compound  space group  case  method  remark  result  measured
KCu2O4  Fmmm  -  DFT (r2SCAN)  -  energy of formation -0.77 eV per atom  -
Sn2LiAs2  R-3m  -  rev-vdW-DF2  -  density 5.35 g/cm³; energy above competing phases 50 meV/atom; states at Fermi level 0.44 per eV per atom  -
La2Cu9Al8  R-3m  -  DFT-PBE  -  energy of formation -0.35 eV per atom  -
KClF4  I4/mcm  -  r²SCAN+rVV10  -  energy of formation -1.60 eV per atom  -
Ag2AlCrO4  R-3m  -  r²SCAN+U  -  energy of formation -1.95 eV per atom  -
Sc3Ti3Al2Ge2  Pmm2  -  DFT-PBE  -  volume 18.4 Å³ per atom  -
Ni8B4H3  P-42m  -  a learned potential, which relaxed it where DFT didn't  -  volume, as a learned potential alone relaxes it 7.35 Å³ per atom; formation energy, as a learned potential alone relaxes it -0.139 eV per atom; energy above rivals, as a learned potential alone relaxes it 93 meV per atom  -
CSCl6  P-1  -  r²SCAN+D4  -  volume 24.4 Å³ per atom  -
CrF2  I4/mcm  -  r²SCAN+U  -  density 3.48 g/cm³; energy above competing phases 105 meV/atom  CrF2 (monoclinic, P21/c): density 3.79 g/cm³
antifluorite Rb2Se  Fm-3m  -  r²SCAN+rVV10  -  bulk modulus 16 GPa  -
TaTc  Pm-3m  -  DFT (r2SCAN)  -  density 14.52 g/cm³; energy above competing phases -181 meV/atom; cohesive energy 7.69 eV/atom; states at Fermi level 0.21 per eV per atom  -
TiCl2  C2/c  -  r²SCAN+U+rVV10  -  energy of formation -1.80 eV per atom  TiCl2 (CdI2 type, P-3m1): formation enthalpy -515 kJ/mol
ZnBaAsF  P4/nmm  -  DD-r²SCANH with spin-orbit coupling  -  theoretical band gap 1.21 eV  -
CsCl-type InPd  -  -  DFT (r2SCAN)  -  volume 17.4 Å³ per atom  -
CoPS  Pmn2_1  -  DFT (r2SCAN)  -  density 5.02 g/cm³; energy above competing phases -90 meV/atom; cohesive energy 4.30 eV/atom  CoPS (pyrite-type derivative, tetragonal): density 5.08 g/cm³ (298 K, X-ray density)
NbNiS2  P6_3mc  -  DFT-PBEsol  -  volume 15.2 Å³ per atom  -
RhLiNa2H4  I4/mmm  -  PBE0  -  energy of formation -0.39 eV per atom  -
MnTi2S6  P-3m1  -  r²SCAN+rVV10  -  energy of formation -1.28 eV per atom  -
PaRbF6  Cmme  -  DFT (r2SCAN)  -  density 4.96 g/cm³; energy above competing phases -37 meV/atom; cohesive energy 5.45 eV/atom  -
TeO3  P6322  -  DFT (r2SCAN)  -  energy of formation -0.86 eV per atom  TeO3 (R-3c): formation enthalpy -348 kJ/mol (298 K)
Ti5SiSb2  I4/mcm  -  DFT (r2SCAN)  -  density 6.14 g/cm³; energy above competing phases -36 meV/atom; cohesive energy 4.85 eV/atom; states at Fermi level 0.79 per eV per atom  -
Ru2TbSi2  I4/mmm  -  DFT (r2SCAN)  4f moments left out  net moment 0.00 μB per atom  -
NaHSO4  P1  -  evGW0  -  theoretical band gap 9.70 eV  -
Mn3AlC  Pm-3m  double counting: fixed, kelvin: 600  PBEsol+DMFT at 600 K with a fixed double counting, paramagnetic  -  paramagnet's gap by DMFT 0.0 eV; paramagnet's largest lasting local moment along one axis by DMFT 2.1 μB; largest instantaneous local moment along one axis by DMFT 2.76 μB  -
Co3WB4  Pm  -  DFT (r2SCAN)  -  net moment 0.00 μB per atom  -
BeLiSb  F-43m  -  DFT (r2SCAN)  -  volume 18.3 Å³ per atom  BeLiSb (P63mc): volume 16.78 Å³/atom (diffraction)
CrB-type CoY  -  -  PBEsol+DMFT at 600 K with a fixed double counting, paramagnetic  -  paramagnet's gap by DMFT 0.0 eV; mass enhancement by DMFT 1.4; electronic heat capacity coefficient γ by DMFT, per formula unit 6.9 mJ/(mol K²); largest instantaneous local moment along one axis by DMFT 1.47 μB; paramagnet's largest lasting local moment along one axis by DMFT 0.3 μB  -
CaTa2O6  P2/c  -  DFT (r2SCAN)  -  density 7.07 g/cm³; cohesive energy 7.15 eV/atom  -
VTiB  P-62m  -  DFT (r2SCAN)  -  net moment 0.00 μB per atom  -
Th2La2O7  P-4m2  -  DFT (r2SCAN)  -  density 7.85 g/cm³; energy above competing phases 61 meV/atom; cohesive energy 7.50 eV/atom  -
RhNa3F6  C2/m  -  DFT (r2SCAN)  -  energy of formation -2.53 eV per atom  -
Rb2Y2NF5  P4/mmm  -  DFT (r2SCAN)  -  bulk modulus 67 GPa  -